Simulation summary

ordered Cs₀.₅K₀.₅Ba₂AsBr₂ (Imm2) was studied in PET-OMat-S (machine-learned potential), where its G_VRH equals 9.99 GPa, its polycrystalline Young's modulus (Hill) equals 25.73 GPa, its ω_max(Γ) of the simulation cell equals 171.8 cm^-1 and its mixing enthalpy with respect to P6̄m2 CsBa₂AsBr₂ and P6̄m2 KBa₂AsBr₂ equals 2.071 meV atom⁻¹.

ordered Mg₁.₅Zn₀.₅GeO₄ (P3̄m1) was studied in DFT (PBEsol), where its G_VRH equals 47.80 GPa, its polycrystalline Young's modulus (Hill) equals 126.7 GPa, its elastic stiffness constant C11 equals 165.3 GPa, its elastic stiffness constant C12 equals 97.18 GPa, its elastic stiffness constant C13 equals 65.93 GPa and its elastic stiffness constant C33 equals 327.4 GPa.

GeSi4C (P3m1) was studied in PET-OMAD-S (machine-learned potential), where its G_VRH equals 57.32 GPa, its polycrystalline Young's modulus (Hill) equals 144.6 GPa, its elastic stiffness constant C11 equals 166.1 GPa, its elastic stiffness constant C12 equals 52.45 GPa, its elastic stiffness constant C13 equals 60.94 GPa and its elastic stiffness constant C33 equals 242.7 GPa.

ScGaAlN₃ (P3m1) was studied in MACE-MPA-0 (machine-learned potential), where its G_VRH equals 68.04 GPa, its polycrystalline Young's modulus (Hill) equals 178.8 GPa, its elastic stiffness constant C11 equals 280.6 GPa, its elastic stiffness constant C12 equals 110.5 GPa, its elastic stiffness constant C13 equals 101.8 GPa and its elastic stiffness constant C33 equals 253.9 GPa.

Within PET-OMat-S (machine-learned potential), ordered AlP₀.₄As₀.₆ (I4̄m2) is found to have a G_VRH of 41.94 GPa, a polycrystalline Young's modulus (Hill) of 105.5 GPa, an elastic stiffness constant C11 of 137.2 GPa, an elastic stiffness constant C12 of 27.81 GPa, an elastic stiffness constant C13 of 53.24 GPa and an elastic stiffness constant C33 of 110.8 GPa.

Within r2SCAN meta-GGA, ScBi₂AlO₆ (R3) is found to have a G_VRH of 54.73 GPa, a polycrystalline Young's modulus (Hill) of 140.5 GPa, an elastic stiffness constant C11 of 235.9 GPa and an elastic stiffness constant C12 of 111.0 GPa.

Within MACE-MPA-0 (machine-learned potential), ordered Mg₀.₅Zn₀.₅SiO₃ (C2/c) is found to have a G_VRH of 60.52 GPa, a polycrystalline Young's modulus (Hill) of 149.2 GPa, an ω_max(Γ) of the simulation cell of 1033 cm^-1, a VRH Poisson's ratio of 0.232, a v_L (polycrystal) of 7.036 km s⁻¹ and a shear sound speed (polycrystalline) of 4.155 km s⁻¹.

Nb2AsN (Pc) was studied in PET-MAD-S 1.6 (machine-learned potential), where its G_VRH equals 83.77 GPa, its polycrystalline Young's modulus (Hill) equals 209.7 GPa, its ω_max(Γ) of the simulation cell equals 657.8 cm^-1, its mixing enthalpy with respect to I41md NbN and I41md NbAs equals 422.3 meV atom⁻¹, its VRH Poisson's ratio equals 0.251 and its v_L (polycrystal) equals 5.825 km s⁻¹.

Fe₃Co₄Ni (Amm2) was studied in EAM (force field), where its G_VRH equals 48.87 GPa, its polycrystalline Young's modulus (Hill) equals 133.0 GPa, its ω_max(Γ) of the simulation cell equals 305.1 cm^-1 and its mixing enthalpy with respect to Amm2 Fe₃Co₅ and Amm2 Fe₃Ni₅ equals 0.423 meV atom⁻¹.

Mg₃InPt₄Zn₄ (Pmm2) was studied in PET-MAD-S 1.6 (machine-learned potential), where its G_VRH equals 54.26 GPa, its polycrystalline Young's modulus (Hill) equals 140.8 GPa, its ω_max(Γ) of the simulation cell equals 305.1 cm^-1 and its mixing enthalpy with respect to Imma MgPtZn and Imma InPtZn equals -16.41 meV atom⁻¹.

Within MACE-MPA-0 (machine-learned potential), TlGa₃Al₄ (R3̄m) is found to have a G_VRH of 9.23 GPa, a polycrystalline Young's modulus (Hill) of 26.02 GPa, an elastic stiffness constant C11 of 61.29 GPa, an elastic stiffness constant C12 of 39.98 GPa, an elastic stiffness constant C13 of 41.73 GPa and an elastic stiffness constant C33 of 59.35 GPa.

ordered Hf₁.₅Ti₀.₅CN (P4mm) was studied in PET-OMAD-S (machine-learned potential), where its G_VRH equals 167.9 GPa, its polycrystalline Young's modulus (Hill) equals 409.8 GPa, its elastic stiffness constant C11 equals 459.6 GPa, its elastic stiffness constant C12 equals 175.9 GPa, its elastic stiffness constant C13 equals 92.62 GPa and its elastic stiffness constant C33 equals 555.2 GPa.

Within SevenNet-l3i5 (machine-learned potential), Ni4Mn3Al (Im-3m) is found to have a G_VRH of 38.67 GPa, a polycrystalline Young's modulus (Hill) of 107.4 GPa, an ω_max(Γ) of the simulation cell of 297.2 cm^-1, a mixing enthalpy with respect to Pm3̄m NiAl and Pm3̄m NiMn of 2.513 meV atom⁻¹ and a VRH Poisson's ratio of 0.389.

Within DFT (PBEsol), Pd is found to have a G_VRH of 51.66 GPa, a polycrystalline Young's modulus (Hill) of 143.0 GPa, an elastic stiffness constant C11 of 243.7 GPa, an elastic stiffness constant C12 of 186.7 GPa, an elastic stiffness constant C44 of 76.85 GPa and a VRH Poisson's ratio of 0.384. As measured, it has a shear modulus of 46.1 GPa (fcc), a Young's modulus of 117 GPa (99.5% purity), a C11 of 227.1 GPa (single crystal, 300 K), a C12 of 176 GPa (single crystal, 300 K), a C44 of 71.73 GPa (fcc, single crystal, 300 K, adiabatic) and a Poisson's ratio of 0.39 (polycrystal, 295 K).

L12 PtAu3 (Pm-3m) was studied in PET-MAD-S 1.6 (machine-learned potential), where its G_VRH equals 32.47 GPa, its polycrystalline Young's modulus (Hill) equals 90.29 GPa, its mixing energy relative to Au and Pt in the Fm3̄m structure equals 24.44 meV atom⁻¹, its VRH Poisson's ratio equals 0.391, its v_L (polycrystal) equals 3.082 km s⁻¹ and its shear sound speed (polycrystalline) equals 1.306 km s⁻¹.

ordered Sn₀.₅Si₀.₅Ge₂N₄ (Pm) was studied in PET-OMAD-S (machine-learned potential), where its G_VRH equals 70.08 GPa, its polycrystalline Young's modulus (Hill) equals 179.3 GPa, its ω_max(Γ) of the simulation cell equals 922.5 cm^-1, its mixing enthalpy with respect to P21/m SnGe₂N₄ and P21/m SiGe₂N₄ equals 42.08 meV atom⁻¹, its VRH Poisson's ratio equals 0.280 and its H_V (empirical estimate) equals 10.58 GPa.